Simulation summary

Ga8SSe7 (P3m1, no. 156), As at the Se position (site 4 of 7), 4.76% As-doped
functional: PBE+D3(BJ)
lattice constant a: 3.774 Å
lattice constant c: 31.22 Å
mean distance from the doped site to its 3 nearest neighbours: 2.417 Å
change in volume per atom: -0.656 %

Al2AsGaN2(100) surface (I-4m2, no. 119), film thickness 6.8 Å
functional: LDA
density of states within about 0.2 eV of the Fermi level: 0.127 states/eV per atom

GeN2OSi(001) surface (P21, no. 4), film thickness 9.6 Å
functional: PET-OMAD-S (machine-learned potential)
surface energy: 1.56 J/m²

zinc-blende CdS(110) surface (F-43m, no. 216), film thickness 8.4 Å
functional: PBE
surface energy: 0.34 J/m²

Mo2C (Pbcn)
functional: PBE
lattice constant a: 4.751 Å
lattice constant b: 6.061 Å
lattice constant c: 5.222 Å
density: 9.007 g/cm³
mean distance to the nearest neighbour: 2.102 Å
shortest distance between two atoms: 2.102 Å
experimental value: a = 4.731 Å (powder XRD, on the paper's own axes), density = 9.18 g/cm³ (β, orthorhombic)

GeHfO8SiSn (P-1, no. 2)
functional: RPBE
mean electron mass: 0.32 electron masses

CN2Ti3(001) surface (I4/mmm, no. 139), film thickness 12.7 Å
functional: PBEsol
work function: 3.02 eV

Al3Cu(010) surface (C2/m, no. 12), film thickness 8.3 Å
functional: PBEsol
surface energy: 1.11 J/m²

Ge2Si5 (P1, no. 1), neutral Si vacancy defect (site 4 of 10), 28-atom cell, Ge-rich growth conditions
functional: PBE
remark: doubtful: it includes the strain energy of another functional's geometry
defect formation energy: 2.60 eV

HfO2(010) surface (P21212, no. 18), film thickness 7.7 Å
functional: PBEsol
surface energy: 2.77 J/m²

zinc-blende ClCu
functional: PET-OMAD-S+D3(BJ) (machine-learned potential)
bulk modulus: 70 GPa
experimental value: bulk modulus = 38.1 GPa (powder, high-pressure neutron diffraction)

Li2O3Ti(010) surface (Immm, no. 71), film thickness 5.9 Å
functional: PBEsol+U
theoretical band gap: 1.44 eV